Simulation summary

Task: estimate the r²SCAN result for Ti2MoAlC2 in P63mc.
Answer: volume 12 Å³ per atom

In experiments on GaPO4 (C2221), the volume is 13.89 Å³/atom (diffraction).
Task: estimate the SevenNet-0 (machine-learned potential) result for GaPO4 in C2221.
Answer: volume 15 Å³ per atom

Task: estimate the r²SCAN result for Mn2Ir3Ni3 in P4mm.
Answer: net magnetization 1.0 Bohr magnetons per atom

Task: estimate the GGA-PBEsol result for Co2 Ni1 Pt1 in #123.
Answer: density ρ 13.18 g cm⁻³, average nearest-neighbor distance 2.531 Å, a-axis lattice constant 3.580 Å, lattice parameter c 3.654 Å and ⟨d⟩ from the Co site to its 12 NNs 2.549 Å

Q: What does GGA-PBE give for PbZrO3 in Pnma?
A: The theoretical E_g is 2.7 eV.

Task: estimate the GGA-PBEsol result for Ba1 O6 Sr1 Zr2 in #38 (+1% biaxial strain in the (001) plane, other dimensions held).
Answer: theoretical smallest valence-to-conduction band gap at the same k-point 3.453 eV

Q: What does GGA-PBE give for LiAuO in Fddd (at 5 GPa)?
A: The longest Au–X distance (X = first-shell neighbor) is 2.088 Å and the volume change is -6.172 %.

Q: What does r²SCAN give for TiTaNbRu3 in Pmm2?
A: The volume is 15 Å³ per atom.

Experimentally, unstrained LaCl3 (hexagonal, P63/m) has a static permittivity of 8.45 (single crystal, in the basal plane, 293 K, IR reststrahlen reflection fit).
Q: What does GGA-PBE give for hexagonal lanthanum chloride (+1.2% biaxial strain in the (0001) plane)?
A: The static dielectric constant κ is 10.

Q: What does PBE+D3(BJ) give for Mo4 S3 Se4 Te1 in #8 (+3% uniaxial strain along [100])?
A: The electron band mass is 0.60 m₀.

Q: What does LAK give for molybdenum mononitride in #194?
A: The mean density of states in a window of roughly ±0.2 eV centred on E_F is 0.346 states/eV per atom.

Q: What does GGA-PBE give for Fe1 Pb2 Se6 Ta1 in #225?
A: The density ρ is 7.373 g cm⁻³, the average nearest-neighbor distance is 2.701 Å, the a-axis lattice constant is 10.04 Å and the ⟨d⟩ from the Se site to its 2 NNs is 2.511 Å.

Task: estimate the PET-OMat-S (machine-learned potential) result for Co2 Mo3 Ni1 in #65.
Answer: compression modulus 241 GPa

Task: estimate the PET-MAD-S 1.6 (machine-learned potential) result for Al1 N2 Sc1 in #166.
Answer: formation energy -1.8 eV atom⁻¹

Q: What does MACE-MPA-0 (machine-learned potential) give for B1 N2 Sb1 in #160?
A: The volume is 11 Å³ per atom.

Q: What does rev-vdW-DF2 give for GeS in Pnma (on the lattice of GeSe)?
A: The average nearest-neighbor distance is 2.442 Å and the ⟨d⟩ from the S site to its 3 NNs is 2.499 Å.

Task: estimate the r2SCAN+rVV10 result for Nb1 Pt1 Se2 Te2 in #10 (remark: doubtful: it includes the strain energy of another functional's geometry).
Answer: formation energy -0.4 eV atom⁻¹

Q: What does PET-OMat-S (machine-learned potential) give for Al2 O6 Pb1 Sr1 in #123 (at 1.5 GPa)?
A: The volume is 11 Å³ per atom.

Q: What does r²SCAN give for SnWO5 in Pm (-1.6% biaxial strain in the (001) plane)?
A: The volume is 13 Å³ per atom.

Q: What does GGA-PBE give for zinc thiogallate in #39?
A: The formation energy is -0.7 eV atom⁻¹.

Task: estimate the r²SCAN result for As1 O1 Sb1 Zn1 in #129 (at 3 GPa).
Answer: a-axis lattice constant 3.860 Å, lattice parameter c 8.835 Å, density ρ 7.016 g cm⁻³, average nearest-neighbor distance 2.388 Å, shortest O–neighbor distance in the first coordination shell 2.260 Å and longest O–X distance (X = first-shell neighbor) 2.260 Å

Q: What does SevenNet-l3i5 (machine-learned potential) give for Al2 C3 Zr5 in #166?
A: The compression modulus is 129 GPa.

Task: estimate the GGA-PBE result for YP in Fm-3m.
Answer: mean density of states in a window of roughly ±0.2 eV centred on E_F 0.105 states/eV per atom, modulus of rigidity (Hill average) 59.61 GPa, Hill-averaged Young's modulus 145.4 GPa, elastic stiffness coefficient c11 201.7 GPa, elastic stiffness coefficient c12 28.67 GPa and elastic stiffness coefficient c44 46.28 GPa

Task: estimate the GGA-PBE result for ZrMn in Cmmm (on the lattice of NbMn).
Answer: theoretical E_g 0.0 eV

Experiment gives FeAs (Pnma) a formation enthalpy of -43.51 kJ/mol (westerveldite, 298.15 K).
Q: What does PET-OMat-S (machine-learned potential) give for MnP-type iron arsenide in #62 (remark: not the ground state)?
A: The formation energy is -0.2 eV atom⁻¹.

Task: estimate the MACE-MPA-0 (machine-learned potential) result for B2 HfRu (-1% biaxial strain in the (110) plane).
Answer: elastic strain energy 3.484 meV atom⁻¹ and mean in-plane stress σ_∥ (positive = tensile) -3.309 GPa

In the lab, unstrained Ta2O5 (Pmmm) shows a volume of 12.73 Å³/atom (diffraction).
Q: What does PET-OMAD-S (machine-learned potential) give for Ta2O5 in Cmmm (+1.5% uniaxial strain along [100])?
A: The volume is 14 Å³ per atom.

Q: What does GGA-PBEsol give for Al6P2AsSb3 in Pmm2?
A: The density ρ is 3.686 g cm⁻³, the average nearest-neighbor distance is 2.505 Å, the a-axis lattice constant is 4.139 Å, the lattice parameter b is 4.139 Å, the lattice parameter c is 17.46 Å and the ⟨d⟩ from the Al site to its 4 NNs is 2.533 Å.

Task: estimate the HSE result for a 2D sheet of Bi1 Br6 In1 (+4.8% biaxial strain in its plane).
Answer: theoretical smallest valence-to-conduction band gap at the same k-point 4.125 eV

Q: What does GGA-PBE give for WTiO4 in Cmmm (at 8 GPa)?
A: The volume is 11 Å³ per atom.

Q: What does GGA-PBEsol give for Cu3 Mn2 in #139 (+1% uniaxial strain along [100])?
A: The mean density of states in a window of roughly ±0.2 eV centred on E_F is 0.630 states/eV per atom, the near-E_F spin polarization is -42.39 %, the max. atomic spin moment m_s is 3.450 μ_B, the elastic strain energy is -0.005 meV atom⁻¹ and the uniaxial normal stress (compression negative) is -0.032 GPa.

Q: What does GGA-PBEsol give for Al1 Cs3 O3 in #14?
A: The volume is 23 Å³ per atom.